Task: estimate the SevenNet-0 (machine-learned potential) result for InLiRbCsCl₆ (R3m).
Answer: volume 29 Å^3/atom

Q: What does DFT (PBE) give for La3Sn (Pm-3m)?
A: The volume is 32 Å^3/atom.
In the lab, it shows a volume of 33.65 Å³/atom (diffraction).

Task: estimate the DFT (PBEsol) result for L10 PdAu (P4/mmm).
Answer: volume 16 Å^3/atom

Task: estimate the PET-MAD-S 1.6 (machine-learned potential) result for Al₁₀Sb₅PAs₄ (P1).
Answer: volume 26 Å^3/atom

Q: What does DFT (PBEsol) give for titanium iridium silicide (TiIrSi₂) (P2₁/m)?
A: The volume is 14 Å^3/atom.

Task: estimate the PET-OMat-S (machine-learned potential) result for titanium tungsten oxide (TiWO₅) (Pmn2₁).
Answer: volume 14 Å^3/atom

Task: estimate the DFT (PBEsol) result for MnWSi2 (Amm2).
Answer: volume 13 Å^3/atom

Q: What does EAM (force field) give for Ag₃Al intermetallic (I4/mmm)?
A: The volume is 17 Å^3/atom.

Q: What does PET-MAD-S 1.6 (machine-learned potential) give for Sn₂CuAu intermetallic (P3̄m1)?
A: The volume is 21 Å^3/atom.

Task: estimate the DFT (PBEsol) result for SnGe2SeTe2 (P3m1).
Answer: volume 26 Å^3/atom

Q: What does WC give for Au4PbGe (I-4m2)?
A: The volume is 20 Å^3/atom.

Task: estimate the MACE-MPA-0 (machine-learned potential) result for CrB-type NiB.
Answer: volume 8 Å^3/atom
In experiments on it, the volume is 8.02 Å³/atom (diffraction).

Task: estimate the DFT (PBE) result for indium sulfide (In₂S₃) (Imm2).
Answer: volume 28 Å^3/atom
In the lab, In2S3 (R-3c) shows a volume of 21.83 Å³/atom (diffraction).

Q: What does PET-OMat-S (machine-learned potential) give for Ga₄Sb₃As (P4̄3m)?
A: The volume is 28 Å^3/atom.

Q: What does DFT (PBE) give for indium phosphide (InP) (I4̄m2)?
A: The volume is 26 Å^3/atom.
In experiments on InP (F-43m), the volume is 25.41 Å³/atom (diffraction).

Task: estimate the rev-vdW-DF2 result for orthorhombic GeSe.
Answer: volume 23 Å^3/atom
Experiment gives it a volume of 22.57 Å³/atom (diffraction).

Q: What does MACE-MPA-0 (machine-learned potential) give for Al₆As₂PSb₃ (P31m)?
A: The volume is 26 Å^3/atom.

Q: What does DFT (PBEsol) give for hcp Al (P63/mmc)?
A: The volume is 16 Å^3/atom.
In the lab, Al (Fm-3m) shows a volume of 16.41 Å³/atom (diffraction).

Task: estimate the r2SCAN+D3(BJ) result for indium telluride (InTe) (R3m).
Answer: volume 36 Å^3/atom
Experimentally, InTe (Fm-3m) has a volume of 29.22 Å³/atom (diffraction).

Q: What does MACE-MPA-0 (machine-learned potential) give for Zr₄O₄TeS₃ (R3)?
A: The volume is 16 Å^3/atom.

Q: What does r2SCAN meta-GGA give for Cu?
A: The volume is 11 Å^3/atom.
Measurements on it find a volume of 11.83 Å³/atom (diffraction).

Q: What does PET-OMat-S (machine-learned potential) give for Li₂MgBi intermetallic (P4/mmm)?
A: The volume is 21 Å^3/atom.

Q: What does DFT (PBEsol) give for tin arsenide (Sn₄As₃) (R3̄m)?
A: The volume is 25 Å^3/atom.
When Sn4As3 (R-3m) is measured, the volume is 24.76 Å³/atom (diffraction).

Task: estimate the DFT (PBE) result for SnSi₄Ge₄C (Cm).
Answer: volume 20 Å^3/atom

Task: estimate the SevenNet-0 (machine-learned potential) result for cadmium zinc oxide (CdZnO₂) (C222).
Answer: volume 15 Å^3/atom

Q: What does DFT (PBE) give for cesium strontium antimonide (Cs₅Sr₂Sb₃) (I4/mmm)?
A: The volume is 50 Å^3/atom.

Q: What does PET-MAD-S 1.6 (machine-learned potential) give for Nb₃TaAsP₃ (Cm)?
A: The volume is 16 Å^3/atom.

Q: What does MACE-MPA-0 (machine-learned potential) give for AuGa intermetallic (Pnma)?
A: The volume is 19 Å^3/atom.
Experiment gives it a volume of 17.14 Å³/atom (diffraction).

Q: What does WC give for titanium tin oxide (TiSnO₄) (I4₁/a)?
A: The volume is 11 Å^3/atom.

Task: estimate the rev-vdW-DF2 result for Na2HF (P4/mmm).
Answer: volume 13 Å^3/atom

Q: What does DFT (PBE) give for AlIn2Ga3Sb6 (C222)?
A: The volume is 26 Å^3/atom.

Task: estimate the r2SCAN meta-GGA result for SiGeO₄ (Pnc2).
Answer: volume 8 Å^3/atom